{"compound": "KNbO3 (potassium metaniobate)", "space_group": "P4mm", "system": "[110] axis strained uniaxially by -0.75%", "observed": "unstrained KNbO3 (orthorhombic perovskite, Amm2): highest zone-centre phonon = 600 cm⁻¹ (ceramic, 300 K, Raman)", "method": "PBEsol", "remark": "without LO-TO splitting", "highest Γ-point phonon frequency [cm⁻¹]": 593}
{"compound": "PtCuGa", "space_group": "F-43m", "system": "on the lattice of PtCuNi", "method": "PBEsol", "remark": "without LO-TO splitting", "highest Γ-point phonon frequency [cm⁻¹]": 280}